DFT-HSE06 gives monoclinic Cu3AlGa2S6 (No. 12) an atomic volume of 19.2 A^3/atom.

DFT-r2SCAN predicts that CuAgHgGeS3Te (P1) has a mean bond length at the Cu site for 4-fold coordination of 2.366 angstrom.

DFT (LDA) gives orthorhombic Sr2Au2ZnSi5 (No. 38) (uniaxial [100] strain of +0.5%) a density of electronic states g(E) within roughly 0.2 eV on either side of the Fermi level of 0.356 states/eV per atom, a strain energy of 0.085 meV per atom and a tension-positive uniaxial stress of 0.376 GPa.

MACE-MPA-0 (machine-learned potential) gives trigonal BaMgAu2Zn2 (No. 164) an elastic stiffness constant C44 of 17.59 GPa, a Hill-averaged Poisson ratio of 0.313, a longitudinal wave speed cL in a polycrystal of 3.049 km s⁻¹, a polycrystalline shear wave velocity of 1.592 km s⁻¹ and a θD from elastic constants of 186.1 K.

DFT-r2SCAN gives orthorhombic In2S (No. 63) a minimum optical phonon frequency ω_min at the Γ point (imaginary modes negative) of -36.84 cm-1.

RPA@r2SCAN predicts that cubic Be4SeO3 (No. 215) has a ΔH_mix relative to BeSe (F-43m) and BeO (F-43m) of 452.5 meV per atom.

PET-OMAD-S+D3(BJ) (machine-learned potential) predicts that orthorhombic MgCd2Zn3Se6 (No. 25) (remark: without LO-TO splitting) has a top zone-centre optical mode of 335 cm-1.

DFT-HSE06 predicts that trigonal ordered Hg0.25Cd0.75Se0.25Te0.75 (No. 156) has a calculated electronic band gap of 0.71 eV.

DFT-PBEsol gives tetragonal Mg3BN3 (No. 123) (-1% isotropic strain within the (001) plane) a strain energy of 1.982 meV per atom and an average in-plane stress (tensile positive) of -2.949 GPa.

DFT (LDA) gives tetragonal Y3Mg2In (No. 123) (at the lattice parameters of Y3Ag2In) a density of electronic states g(E) within roughly 0.2 eV on either side of the Fermi level of 1.041 states/eV per atom.

DFT (LDA) gives NbSiAs (P4/nmm) (-1% biaxial strain in the (110) plane) a density of electronic states g(E) within roughly 0.2 eV on either side of the Fermi level of 0.203 states/eV per atom.

DFT-HSE06 gives orthorhombic ordered In0.8Ga0.2As (No. 44) an atomic volume of 27.3 A^3/atom.

rev-vdW-DF2 predicts that tetragonal Ag8Al (No. 139) (+1.5% isotropic strain within the (110) plane) has a calculated electronic band gap of 0.00 eV.

DFT-r2SCAN gives TaNbCo4Al6 (I4/mmm) an atomic volume of 13.0 A^3/atom.

As measured, ZnTe (phase not stated) has a band gap of 2.26 eV (300 K, direct; zincblende and wurtzite not distinguished). rev-vdW-DF2 predicts that ZnTe (R-3m) has a calculated electronic band gap of 0.66 eV.

PET-OMat-S (machine-learned potential) gives tetragonal TaV4Mo3 (No. 123) a B0 of 207 GPa.

HLE17 predicts that monoclinic ordered Bi2S0.5Se2.5 (No. 12) has a calculated electronic band gap of 0.55 eV.

DFT (LDA) gives rhombohedral ZrSn2S3Se3 (No. 146) a calculated electronic band gap of 0.30 eV.

r2SCAN0 gives Cs2KLuCl6 (Fm-3m) a calculated Eg (direct) of 7.686 eV.

r2SCAN+SOC gives monoclinic Zr3Ti6CN2 (No. 12) (+2.4% (001) biaxial strain, out-of-plane dimension fixed) a calculated electronic band gap of 0.00 eV.

DFT-r2SCAN gives cubic Sr2CdH6 (No. 225) (remark: without LO-TO splitting) a top zone-centre optical mode of 1314 cm-1.

In the lab, Cu3SbS4 (I-42m) shows a = 5.382 Å (tetragonal) and a density of 4.66 g/cm³ (famatinite, calculated from X-ray cell). DFT-r2SCAN gives famatinite Cu3SbS4 (No. 121) a unit-cell parameter a of 5.371 angstrom, a lattice parameter c of 10.74 angstrom, a theoretical density of 4.722 g/cm3, a mean nearest-neighbour (NN) spacing of 2.307 angstrom and a mean bond length at the Cu site for 4-fold coordination of 2.290 angstrom.

Experimentally, MgSe (zincblende, F-43m) has a band gap of 4.0 eV. DFT-HSE06 gives rhombohedral MgSe (No. 160) a calculated electronic band gap of 3.61 eV.

DFT-HSE06 predicts that tetragonal SrS3 (No. 113) has a me* of 0.53 m₀.

DFT-PBEsol predicts that trigonal Ge5Si2C (No. 156) (uniaxial [11-20] strain of -0.75%) has a density of electronic states g(E) within roughly 0.2 eV on either side of the Fermi level of 0.094 states/eV per atom, a strain energy of 0.449 meV per atom and a tension-positive uniaxial stress of -0.984 GPa.

DFT-r2SCAN gives rhombohedral SrAg2Ga (No. 166) (uniaxial [1-100] strain of +1.6%, laterally clamped) a density of electronic states g(E) within roughly 0.2 eV on either side of the Fermi level of 0.471 states/eV per atom, a Fermi-surface average of vF of 7.020 10⁵ m/s and a tension-positive uniaxial stress of 1.580 GPa.

DFT-HSE06 predicts that orthorhombic SrMnSnSb (No. 63) has a density of electronic states g(E) within roughly 0.4 eV on either side of the Fermi level of 0.295 states/eV per atom, a spin polarization near EF of -3.08 % and a largest on-site spin moment of 4.513 μ_B.

DFT-HSE06 gives trigonal Sr3Ag2Cd2P4 (No. 164) a calculated Eg (direct) of 0.713 eV, a GH of 38.22 GPa, an E_VRH of 94.29 GPa, an elastic stiffness constant C11 of 129.4 GPa, an elastic stiffness constant C12 of 42.04 GPa and an elastic stiffness constant C13 of 28.50 GPa.

SevenNet-l3i5 (machine-learned potential) predicts that trigonal Mo4V2C3 (No. 157) (remark: without LO-TO splitting) has a top zone-centre optical mode of 674 cm-1.

In experiments on unstrained HfO2 (P21/c), the volume is 11.53 Å³/atom (diffraction). DFT-r2SCAN gives monoclinic HfO2 (No. 14) (uniaxial [001] strain of +2%) an atomic volume of 11.5 A^3/atom.

Stillinger-Weber (force field) predicts that rhombohedral Hg7Se2Te5 (No. 160) has an atomic volume of 32.0 A^3/atom.

Experiment gives AlAsO4 (P3121) a formation enthalpy of -2.4721 eV/atom (298.15 K). RPA@r2SCAN predicts that monoclinic AlAsO4 (No. 13) has a ΔHf of -2.27 eV/atom.